Calculated properties

With rVV10, we obtain for WZr3Te8 [No. 187] (remark: without LO-TO splitting) a highest zone-center phonon frequency of 219 cm-1.

Calculations on rutile nickel fluoride [No. 136] ((001) biaxial strain, ε∥ = +1.6%, ε⊥ = 0) with MACE-MPA-0 (machine-learned potential) (remark: without LO-TO splitting) yield a highest zone-center phonon frequency of 452 cm-1.

Calculations on MgZnO2 [No. 156] (+3% equibiaxial strain in (11-20)) with GGA-PBEsol (remark: without LO-TO splitting) yield a highest zone-center phonon frequency of 515 cm-1.

As measured, WSSe (Janus 2H-type monolayer, P3m1) has a highest zone-centre phonon of 423 cm⁻¹ (monolayer, 10 K, Raman). With SevenNet-l3i5+D3(BJ) (machine-learned potential), we obtain for WSSe [R3m] (remark: without LO-TO splitting) a highest zone-center phonon frequency of 402 cm-1.

Calculations on a 2D sheet of WSeTe (ε_biax = +1% in plane) with GGA-PBEsol (remark: without LO-TO splitting) yield a highest zone-center phonon frequency of 281 cm-1.

Calculations on ε-titanium hydride [No. 139] (+1.6% equibiaxial strain in (001)) with vdW-DF2 (remark: without LO-TO splitting) yield a highest zone-center phonon frequency of 1357 cm-1.

With GGA-PBEsol, we obtain for Ti2N2O [Cmc21] (on the lattice of Ge2N2O) (remark: without LO-TO splitting) a highest zone-center phonon frequency of 857 cm-1.

Calculations on Ta3VS10 [No. 6] with PET-MAD-S 1.6 (machine-learned potential) (remark: doubtful: it relaxed to a cell whose proportions differ from the given one's by over 8%; without LO-TO splitting) yield a highest zone-center phonon frequency of 609 cm-1.

With GGA-PBEsol, we obtain for GaAl2N3 [No. 156] (remark: without LO-TO splitting) a highest zone-center phonon frequency of 773 cm-1.

With GGA-PBEsol, we obtain for chalcopyrite BeSiAs2 [I-42d] (remark: without LO-TO splitting) a highest zone-center phonon frequency of 559 cm-1.

Calculations on CdZnO2 [No. 156] (+2% equibiaxial strain in (0001)) with PET-OMat-S (machine-learned potential) (remark: without LO-TO splitting) yield a highest zone-center phonon frequency of 492 cm-1.

Calculations on ScVMo2 [P2/m] (+3% biaxial strain in the (010) plane, other dimensions held) with GGA-PBEsol (remark: without LO-TO splitting) yield a highest zone-center phonon frequency of 273 cm-1.

Measurements on Si0.75Ge0.25 (diamond-type random alloy, Fd-3m) find a highest zone-centre phonon of 502 cm⁻¹ (film, 300 K, Raman scattering). With GGA-PBEsol, we obtain for GeSi3 [R3m] (remark: without LO-TO splitting) a highest zone-center phonon frequency of 491 cm-1.

With MACE-MPA-0 (machine-learned potential), we obtain for SnGeSi2O8 [Imm2] (remark: without LO-TO splitting) a highest zone-center phonon frequency of 872 cm-1.

With GGA-PBEsol, we obtain for CaCd3Zn2S6 [No. 156] (remark: without LO-TO splitting) a highest zone-center phonon frequency of 362 cm-1.

With PET-MAD-S 1.6 (machine-learned potential), we obtain for CdPb2SeTe2 [P3m1] (remark: without LO-TO splitting) a highest zone-center phonon frequency of 146 cm-1.

With GGA-PBEsol, we obtain for HfZrO4 [P-4m2] (+1.5% biaxial strain in the (001) plane) (remark: without LO-TO splitting) a highest zone-center phonon frequency of 643 cm-1.

With Tersoff (force field), we obtain for GeSi7 [No. 38] (remark: without LO-TO splitting) a highest zone-center phonon frequency of 528 cm-1.

Calculations on CuPO2 [No. 99] with SevenNet-l3i5 (machine-learned potential) (remark: without LO-TO splitting) yield a highest zone-center phonon frequency of 500 cm-1.

Measurements on unstrained ScPb2TaO6 (Fm-3m) find a highest zone-centre phonon of 823 cm⁻¹ (single crystal, Raman scattering). Calculations on ScPb2TaO6 [No. 38] (uniaxial strain ε = -0.5% along [001]) with GGA-PBEsol (remark: without LO-TO splitting) yield a highest zone-center phonon frequency of 740 cm-1.

With SevenNet-l3i5 (machine-learned potential), we obtain for K2SbNbO6 [Pm] (remark: without LO-TO splitting) a highest zone-center phonon frequency of 751 cm-1.

Calculations on L12 Pd3Au [Pm-3m] with PET-OMAD-S (machine-learned potential) (remark: without LO-TO splitting) yield a highest zone-center phonon frequency of 209 cm-1.

With GGA-PBEsol, we obtain for Al4PAs3 [No. 38] (remark: without LO-TO splitting) a highest zone-center phonon frequency of 400 cm-1.

Calculations on matlockite-type PbFI with GGA-PBEsol (remark: without LO-TO splitting) yield a highest zone-center phonon frequency of 267 cm-1.